| Crystal | Symmetry | Functional | Remark | Calculated energy band gap [eV] | experimental value |
|---|---|---|---|---|---|
| C15H18NOP | P21 | HSE06 | - | 4.06 | - |
| Cd1 O6 Po1 Ra2 | Fm-3m | r2SCAN | - | 0.14 | - |
| CuAuZnAl | F-43m | r2SCAN | - | 0.00 | - |
| Ce1 K3 La2 Te6 | C2/m | HSE06 | - | 2.19 | - |
| CoPt4Cu | P4/mmm | HSE06 | - | 0.00 | - |
| Ag3 Ir1 O4 | P4122 | HSE06 | - | 0.98 | - |
| La2CoRhO6 | C2/m | HSE06 | - | 0.95 | - |
| Br6 Li2 Pa1 | P-31c | HSE06 | - | 3.32 | - |
| beta-NaFeO2-type MgSnN2 | - | HSE06 | - | 2.27 | MgSnN2 (alloy, Fm-3m): band gap = 2.3 eV |
| Mn2 S4 Sr1 | Fdd2 | HSE06 | - | 1.03 | - |
| Ag1 Au2 Sb1 | Pmmm | HSE06 | - | 0.00 | - |
| Cu4 S16 Sn7 | R3m | HSE06 | - | 0.73 | Cu4 S16 Sn7 (rhombohedral, R-3m): band gap = 0.63 eV (powder, 300 K, UV-Vis diffuse reflectance) |
| O6 Pd1 Ru1 Sr1 | P312 | HSE06 | - | 0.81 | - |
| La5 O13 Si3 | P63/m | HSE06 | - | 0.47 | - |
| Rh4PtZn2Sn | P4/mmm | r2SCAN | - | 0.00 | - |
| F4 Rb1 Sc1 | Cmcm | HSE06 | - | 8.54 | - |
| Co1 La1 Sb2 | P4/nmm | HSE06 | - | 0.00 | - |
| Na3PaGe2S6 | C2/m | HSE06 | - | 2.25 | - |
| K1 Mo2 O8 Yb1 | Pbcn | HSE06 | - | 4.39 | - |
| Bi2 Pb2 S1 Te4 | P-3m1 | HSE06 | - | 0.96 | - |
| NaVMo2O8 | C2/m | HSE06 | - | 2.30 | - |
| Ir3 Mg1 Sc4 | R-3m | r2SCAN | - | 0.00 | - |
| Cd1 Li2 O4 Pb1 | I-42m | HSE06 | - | 2.05 | - |
| Ba1 Cu1 Mg2 Se4 | Cmcm | HSE06 | - | 0.00 | - |
| Cs2 Ga1 Mn1 S4 | Fddd | HSE06 | - | 1.11 | - |
| C4H6O2S2 | P-1 | HSE06 | - | 3.68 | - |
| C15H12N2OS | P-1 | r2SCAN+rVV10 | - | 2.82 | - |
| Ba1 H2 O14 Se4 V2 | P21/c | HSE06 | - | 3.72 | - |
| Bi2 Se6 Sm1 Tl3 | C2/m | HSE06 | 4f levels left out | 1.22 | - |
| Cl5 Mn2 Na1 | Cmcm | r2SCAN+U+rVV10 | - | 4.65 | - |
| K3Na3SnBr8 | R-3m | r2SCAN+rVV10 | - | 3.33 | - |
| Ag11 La3 | Immm | r2SCAN | - | 0.00 | - |